r²SCAN+rVV10 gives Sb2TeSe2 (R3m) a volume of 29.0 Å³ per atom. In the lab, it shows a volume of 28.79 Å³/atom (diffraction).

r²SCAN predicts that the (041) facet of La3Pd2Cu3 (Cmcm) has a work function of 2.91 eV.